DFT results

crystal; space group; lab value; method; average volume per atom [Å³/atom]
AgBa8P5; I-4, #82; -; r²SCAN+rVV10; 33.5
orthorhombic lanthanum indate; Pnma, #62; volume 13.97 Å³/atom (295 K, diffraction); r²SCAN; 14.1
KNaS; Pnma; -; r²SCAN; 24.9
AlB2-type lutetium diboride; -; volume 11.26 Å³/atom (diffraction); r²SCAN; 11.1
VP2O7; P21/c; VP2O7 (P21): volume 12.38 Å³/atom (diffraction); r²SCAN; 14.7
Sc6OsTe2; P-62m; volume 21.63 Å³/atom (diffraction); r²SCAN+rVV10; 22.0
CoS2Zn; R3m, #160; -; r²SCAN+rVV10; 18.6
La2N3Ru; Immm, #71; -; r²SCAN+rVV10; 15.4